{"compound": "ZnP2", "space_group": "R3m", "system": "+0.5% biaxial strain in the (11-20) plane", "lab value": "unstrained ZnP2 (P43212): volume 19.82 Å³/atom (diffraction)", "method": "PBEsol", "volume [Å³ per atom]": 15.5}
{"compound": "Mn₂Fe₂Pd₃", "space_group": "Imm2", "method": "r2SCAN", "remark": "doubtful: it relaxed to a cell whose proportions differ from the given one's by over 8%", "volume [Å³ per atom]": 14.2}
{"compound": "Fe₆GaGe₂", "space_group": "P6̄2m", "method": "PBEsol", "volume [Å³ per atom]": 11.9}
{"compound": "CoGe (cobalt monogermanide)", "space_group": "P6₃/mmc", "method": "PET-OMat-S (machine-learned potential)", "volume [Å³ per atom]": 13.8}
{"compound": "Mg₂TiO₄ (magnesium orthotitanate)", "space_group": "Imma", "system": "-2.4% biaxial strain parallel to (010)", "method": "rigid-ion Morse (force field)", "volume [Å³ per atom]": 10.6}
{"compound": "H₂CdF₄", "space_group": "C2/m", "system": "under an applied pressure of 5 GPa", "method": "PET-OMAD-S (machine-learned potential)", "volume [Å³ per atom]": 9.6}
{"compound": "Mo₂Ru₃", "space_group": "P3m1", "system": "under an applied pressure of 12 GPa", "method": "r2SCAN", "volume [Å³ per atom]": 13.9}
{"compound": "ordered HfS₁.₅Te₀.₅", "space_group": "P3m1", "method": "r2SCAN+rVV10", "volume [Å³ per atom]": 24.6}
{"compound": "Sr2SnP2", "space_group": "Immm", "method": "PET-OMAD-S (machine-learned potential)", "volume [Å³ per atom]": 24.5}
{"compound": "Ag₂CdSiS₂Se₂", "space_group": "C2", "system": "-0.8% biaxial strain parallel to (001)", "method": "r2SCAN", "volume [Å³ per atom]": 23.7}
{"compound": "Na2MgH4", "space_group": "I4/mmm", "method": "HSE06", "volume [Å³ per atom]": 12.3}
{"compound": "Ga₂SiO₅", "space_group": "Pnma", "system": "under an applied pressure of 3 GPa", "method": "PBEsol", "volume [Å³ per atom]": 11.1}